We ran DFT-r2SCAN on the (0001) surface of Pt2Ir5 (space group R-3m) and found that its adsorption energy E_ads of H at the r2SCAN level is -0.41 eV. We ran DFT-r2SCAN on TlNb3O8 (space group P21/m) and found that its net magnetization is 0.0 Bohr magnetons per atom. When Ag3TaTe4 (space group P-43m) is calculated with DD-r2SCANH with spin-orbit coupling, the calculated band gap is 2.1 eV. We ran DFT-HSE06 on boron monophosphide (space group P6_3mc) and found that its calculated direct band gap is 3.77 eV, its calculated density is 3.00 g/cc and its formation energy with respect to competing phases is -302 meV atom⁻¹. Experiment gives BP (F-43m) a smallest direct gap of 4.25 eV (film, photo- and electroreflectance). Experiment gives BP (cubic, F-43m) a density of 2.9 g/cm³ (298 K). We ran DFT-r2SCAN on CuTa12Ti12C12 (space group Pm) (spin-unpolarized) and found that its calculated density is 9.83 g/cc, its cohesive energy (E_coh) is 7.30 eV/atom and its DOS(EF) is 0.588 per eV per atom. We ran DFT-r2SCAN on the (111) surface of Pd2ScSb (space group Fm-3m) and found that its work function Φ is 4.9 eV. We ran RPBE on the (102) surface of Pb4Pt3Pd (space group P2_1/m) and found that its energy of hydrogen adsorption with the revised Perdew–Burke–Ernzerhof (RPBE) functional is -0.10 eV, its energy of sulfur adsorption with the revised Perdew–Burke–Ernzerhof (RPBE) functional is -0.62 eV and its difference in energy of adsorption (H minus S) at the GGA-RPBE level is 0.52 eV. We ran a fit to the RPA's screening (on r2SCAN's bands) on AgSr3AsTe2 (space group P6_3/mmc) and found that its screening parameter μ is 1.18 Å⁻¹. We ran r2SCAN+rVV10 on Zn4Mg2Ca2As2Te3Se2 (space group R3m) and found that its modulus of elasticity in shear is 24 GPa and its Young modulus is 61 GPa. When Ca2Sb2O7 (space group Fd-3m) (ion: O, by: vacancy, directions: 1) is calculated with HSE06 (on a learned potential's structures, which DFT didn't relax again where its forces were small, with any size correction from that potential's own relaxations, and in HSE06's lattice) (remark: here with no correction for the supercell's size), the HSE06 hybrid-functional diffusion barrier of oxygen vacancies along the easiest route is 4.42 eV. We ran DFT-r2SCAN on Y2Os2O7 (space group Fd-3m) and found that its K0 is 215 GPa. We ran DFT-r2SCAN on pseudobrookite TiSc2O5 and found that its formation energy per atom is -3.7 eV/atom. We ran r2SCAN+D4 on yttrium dioxycarbonate (space group C2/c) and found that its formation energy per atom is -3.1 eV/atom. We ran r2SCAN+rVV10 on HgPb26S27 (space group Fm-3m) and found that its formation energy per atom is -0.6 eV/atom. When orthorhombic TiSm2O5 is calculated with DFT-HSE06 (remark: 4f levels left out), the calculated band gap is 5.3 eV. In experiments on TiSm2O5 (Pnma), the optical gap is 4.7 eV (film, 298 K, oxidised Sm/TiO2 bilayer on quartz, Tauc plot). We ran DFT-r2SCAN on Hf16Ta2CdGa4C12Bi4 (space group P2/m) and found that its area-weighted mean surface energy from the Wulff construction is 0.20 J/m², its area fraction of the dominant facet family in the Wulff shape is 92 %, its Wulff shape flatness is 20.33, its elongation of the equilibrium crystal habit is 1 and its ECS sphericity is 0.29. We ran r2SCAN+U+rVV10 on V2Ni2AgNaO8 (space group P-1) and found that its calculated density is 4.27 g/cc and its formation energy with respect to competing phases is 28 meV atom⁻¹. When BeCd2Te3 (space group P2_1/c) is calculated with DFT-HSE06, the calculated band gap is 2.3 eV. We ran DFT-r2SCAN on ZrSc10Bi12SrO36 (space group P1) and found that its V/N is 14 A^3/atom. We ran DFT-r2SCAN on PaCo4B (space group P6/mmm) (remark: the magnetic order is undecided) and found that its highest magnetic moment on any atom is 1.62 μB, its net magnetization is 0.39 T and its abs((N_↑ − N_↓)/(N_↑ + N_↓)) at EF is 58 %. We ran r2SCAN+U with 6 eV on Ti on the (100) surface of Ti3NiCu2O8 (space group P4_332) (on: cation, u: Ti 6) and found that its CO adsorption energy (ΔE_ads) at a cationic metal or metalloid center is -0.91 eV. We ran DFT-r2SCAN on Al6Y2Ca (space group I4_1/amd) and found that its fully quasi-harmonic mean linear thermal expansivity at T = 300 K computed with r2SCAN is 12.9 10⁻⁶/K and its absolute ratio of negative- to positive-Grüneisen mode contributions to thermal expansion at 300 K, calculated with r²SCAN is 0.00 %. We ran DFT-r2SCAN on GaRu7Fe6 (space group R-3) and found that its net magnetization is 0.0 Bohr magnetons per atom. We ran r2SCAN+rVV10 on the (110) surface of Ba3SnP8F48 (space group Cm) (remark: perhaps lowered by a distortion) and found that its specific surface energy is 0.2 J/m². When Na2Zr8N9 (space group R-3m) is calculated with r2SCAN+rVV10, the formation energy per atom is -1.8 eV/atom. When sodium hexafluoroniobate(V) (space group R-3) is calculated with DFT-r2SCAN, the K0 is 3 GPa. Measurements on NaNbF6 (Fm-3m) find a bulk modulus of 14.6 GPa (high-pressure powder diffraction). We ran DFT-r2SCAN on W2CrO6 (space group P4_2/mnm) and found that its net magnetization is 0.0 Bohr magnetons per atom. When the (130) surface of Ti4ZnN2 (space group Cmcm) is calculated with DFT-r2SCAN (remark: on (130), next to Ti), the r²SCAN barrier height ΔE‡ for dissociating adsorbed H2O is 0.33 eV, the dissociative chemisorption energy of H2O with fragments on neighbouring sites at the r²SCAN level is -2.54 eV and the r2SCAN saddle-point energy for H2O dissociation is -0.56 eV. We ran DFT-r2SCAN on Co4FeAs4 (space group I4/m) and found that its modulus of elasticity in shear is 56 GPa and its Young modulus is 145 GPa. We ran DFT-r2SCAN on Sn6SiO8 (space group F-43m) and found that its calculated density is 5.19 g/cc, its formation energy with respect to competing phases is 54 meV atom⁻¹ and its cohesive energy (E_coh) is 4.80 eV/atom. We ran DD-RSH-CAM with spin-orbit coupling on Sn3Mg2O8 (space group R-3m) and found that its calculated band gap is 5.4 eV. When the (111) surface of Ag2Tb5Sb (space group Fmmm) is calculated with r2SCAN+rVV10, the work function Φ is 3.4 eV.